WC run on InGaAlP3 (space group P3m1) (remark: doubtful: it includes the strain energy of another functional's geometry) finished: enthalpy of formation = -0.37 eV/atom
HSE06+D3(BJ) run on TeS2 (space group P63/mmc) finished: enthalpy of formation = 0.33 eV/atom
optB86b-vdW run on ZnNbF6 (space group Fm-3m) finished: enthalpy of formation = -2.76 eV/atom
r2SCAN run on La1 N1 O2 Zr1 (space group Imma) finished: enthalpy of formation = -3.06 eV/atom
MS-B86bl run on Sc₃Ir₂Mg₃ intermetallic (space group P-62m) finished: enthalpy of formation = -0.47 eV/atom
PBEsol run on indium aluminum oxide In₆Al₂O (space group Fm-3m) finished: enthalpy of formation = -0.04 eV/atom
OFR2 run on HgPd₂Ag intermetallic (space group Fm-3m) finished: enthalpy of formation = -0.16 eV/atom
HSE06 run on iridium germanide Ir₃Ge (space group Fm-3m) (remark: doubtful: it includes the strain energy of another functional's geometry) finished: enthalpy of formation = 0.32 eV/atom
PBEsol run on MgCr₂Pd₉ intermetallic (space group I4/mmm) (remark: not the ground state) finished: enthalpy of formation = -0.19 eV/atom
PBEsol+D3(BJ) run on In2AlN3 (space group Cm) (remark: doubtful: it includes the strain energy of another functional's geometry) finished: enthalpy of formation = -0.48 eV/atom
PBEsol run on magnesium copper selenide MgCuSe₂ (space group P-6m2) finished: enthalpy of formation = -0.55 eV/atom
r2SCAN run on C10H10AuN2S8 (space group P-1) (remark: doubtful: it includes the strain energy of another functional's geometry) finished: enthalpy of formation = -0.02 eV/atom
MS-B86bl run on C2H4Sb4 (space group Cc) (remark: doubtful: it includes the strain energy of another functional's geometry) finished: enthalpy of formation = 0.21 eV/atom
r2SCAN run on nickel manganese titanium oxide NiMn₂TiO₆ (space group R3) finished: enthalpy of formation = -2.27 eV/atom
vdW-DF3-opt2 run on S6 Sr3 Te1 (space group C2/m) (remark: doubtful: it includes the strain energy of another functional's geometry) finished: enthalpy of formation = -1.20 eV/atom
LDA run on silver aluminum gallium sulfide Ag₃AlGa₂S₆ (space group P31m), P31m-type order, 33% pairs of dissimilar atoms (remark: doubtful: it includes the strain energy of another functional's geometry) finished: enthalpy of formation = -0.57 eV/atom
PBEsol+D3(BJ) run on S3 Se2 Te1 Zn6 (space group R3m) (remark: doubtful: it includes the strain energy of another functional's geometry) finished: enthalpy of formation = -0.61 eV/atom
r2SCAN run on Sn5Se3Te2 (space group R-3m) finished: enthalpy of formation = -0.34 eV/atom
PBEsol run on ordered Sn₀.₂Ge₀.₈Se (space group Immm) finished: enthalpy of formation = -0.27 eV/atom
r2SCAN run on LaFeGa₃ intermetallic (space group I4mm) finished: enthalpy of formation = -0.41 eV/atom
LDA run on rubidium thallium gold hydride Rb₂TlAuH₆ (space group Fm-3m) (remark: doubtful: it includes the strain energy of another functional's geometry) finished: enthalpy of formation = -0.19 eV/atom
PET-OMat-S (machine-learned potential) run on Ge12 Si1 Sn1 (space group R3m) finished: enthalpy of formation = 0.03 eV/atom
WC run on calcium potassium iodide CaK₂I₄ (space group C2/m) (remark: doubtful: it includes the strain energy of another functional's geometry) finished: enthalpy of formation = -1.71 eV/atom
optB88-vdW run on Au6Cu2Zn (space group Fmmm) finished: enthalpy of formation = -0.09 eV/atom
PET-OMat-S (machine-learned potential) run on Mg1 Se2 Te4 Zn5 (space group P3m1) finished: enthalpy of formation = -0.59 eV/atom
SCAN run on O6 Si2 Sn1 (space group C222) (remark: doubtful: it includes the strain energy of another functional's geometry) finished: enthalpy of formation = -2.50 eV/atom
PET-OMAD-S (machine-learned potential) run on CdHg2Zn2S5 (space group R3m) finished: enthalpy of formation = -0.50 eV/atom
WC run on ordered Ga₀.₅Al₀.₅Sb (space group Pmm2) (remark: doubtful: it includes the strain energy of another functional's geometry) finished: enthalpy of formation = -0.13 eV/atom
PBEsol run on Br1 F3 Tl4 (space group Pmmm) finished: enthalpy of formation = -1.38 eV/atom
PBEsol run on CaFeF5 (space group Immm) (remark: doubtful: it relaxed to a cell whose proportions differ from the given one's by over 8%) finished: enthalpy of formation = -2.93 eV/atom
rev-vdW-DF2 run on ZrPd (space group P4/nmm) finished: enthalpy of formation = -0.62 eV/atom; vs experiment: ZrPd (Cm): formation enthalpy = -122.6 kJ/mol (high-temperature mixing calorimetry at 1400 K)
HSE06 run on yttrium scandium indium nitride Y₃Sc₂InN₆ (space group Pmm2) finished: enthalpy of formation = -1.57 eV/atom